{"compound": "rhombohedral ordered SnSe0.5S1.5", "space_group": "R-3m", "system": "+2.4% biaxial strain in the (0001) plane, other dimensions held", "method": "DD-r2SCANH", "calculated direct gap E_g,dir [eV]": 1.875}
{"compound": "monoclinic Cd6Te5Se", "space_group": "Cm", "system": "+2.25% biaxial strain in the (010) plane", "method": "HSE06", "calculated direct gap E_g,dir [eV]": 1.142, "strain energy per atom [meV atom⁻¹]": 7.029, "average in-plane stress (σ_xx + σ_yy)/2 (tensile > 0) [GPa]": 1.462}
{"compound": "2H-ScCuO2", "space_group": "P63/mmc", "system": "+1.12% shear strain between [0001] and [11-20]", "method": "r²SCAN", "calculated direct gap E_g,dir [eV]": 2.623, "experiment": "unstrained ScCuO2 (3-layer polytype, R-3m): optical gap 3.88 eV (powder, UV-vis absorption spectra)"}
{"compound": "tetragonal CdBeSi2As4", "space_group": "I-4", "system": "-2.25% uniaxial strain along [001]", "method": "TPSSh", "calculated direct gap E_g,dir [eV]": 1.774, "strain energy per atom [meV atom⁻¹]": 2.670, "σ_uniaxial (tensile > 0) [GPa]": -1.693}
{"compound": "4H-tin(IV) sulfide", "method": "r2SCAN+D3(BJ)", "calculated direct gap E_g,dir [eV]": 1.886, "experiment": "SnS2 (P-3m1): smallest direct gap 2.88 eV (optical measurement)"}
{"compound": "M'-yttrium orthotantalate", "system": "-1.5% biaxial strain in the (010) plane", "method": "EV93", "calculated direct gap E_g,dir [eV]": 4.724, "experiment": "unstrained YTaO4 (C2/c): band gap 5.0 eV (transmittance)"}
{"compound": "monoclinic BiVO4", "method": "LDA", "calculated direct gap E_g,dir [eV]": 2.249}
{"compound": "rhombohedral ordered Ge0.4Si0.6", "space_group": "R3m", "method": "HISS", "calculated direct gap E_g,dir [eV]": 2.072}
{"compound": "tetragonal Ca2SrNAs", "space_group": "P4/mmm", "method": "HSE06", "calculated direct gap E_g,dir [eV]": 1.047}
{"compound": "tetragonal Mg4Cl3FAt4", "space_group": "I-42m", "method": "r2SCAN+D3(BJ)", "calculated direct gap E_g,dir [eV]": 2.362}
{"compound": "double perovskite Sr2AlTaO6", "space_group": "Fm-3m", "system": "+2.4% uniaxial strain along [001]", "method": "PBEsol", "calculated direct gap E_g,dir [eV]": 3.470}
{"compound": "monoclinic LaS2 (lanthanum disulphide)", "space_group": "C2/m", "system": "on the lattice of LaSe2", "method": "DD-RSH-CAM", "calculated direct gap E_g,dir [eV]": 3.721}
{"compound": "monoclinic Mg2S3O", "space_group": "P2_1", "method": "HSE06", "calculated direct gap E_g,dir [eV]": 3.056}
{"compound": "BaSrAl4S4Se4", "space_group": "C222", "method": "DD-RSH-CAM", "calculated direct gap E_g,dir [eV]": 5.138}
{"compound": "chalcopyrite copper aluminum sulfide", "method": "mBEEF", "calculated direct gap E_g,dir [eV]": 2.525, "experiment": "band gap 3.5 eV (chalcopyrite, 298 K)"}
{"compound": "VOCl2Br", "space_group": "C2/m", "system": "on the lattice of TaOCl2Br", "method": "HSE06+D3(BJ)", "calculated direct gap E_g,dir [eV]": 2.068}